Simulation summary

formula & symmetry & theory & volume [Å3/atom] & lab value \\
\hline
AlIrZr & Amm2, #38 & r2SCAN meta-GGA & 17 & - \\
WSc2O6 & Pbcn, #60 & r2SCAN meta-GGA & 12 & - \\
V3KO8 & P21/m, #11 & r2SCAN+rVV10 & 13 & - \\
PdCu2 & P-3m1 & r2SCAN meta-GGA & 13 & - \\
In31HfTe16S32 & P1 & r2SCAN+rVV10 & 31 & - \\
monoclinic MoY2O6 & - & r2SCAN meta-GGA & 13 & volume = 12.70 Å³/atom (diffraction) \\
Ba4As2I & R-3m, #166 & r2SCAN+rVV10 & 46 & - \\
Bi2Se3O10 & C2/c, #15 & HSE06 hybrid DFT & 16 & volume = 14.59 Å³/atom (173 K, diffraction) \\
Sc12Ni5Al & Immm & r2SCAN meta-GGA & 19 & - \\
NiYGe2 & Cmcm, #63 & r2SCAN meta-GGA & 18 & - \\
TaHfN2 & Pbcm, #57 & r2SCAN meta-GGA & 11 & - \\
TcGa20Sc11O48 & F222, #22 & r2SCAN0 & 11 & - \\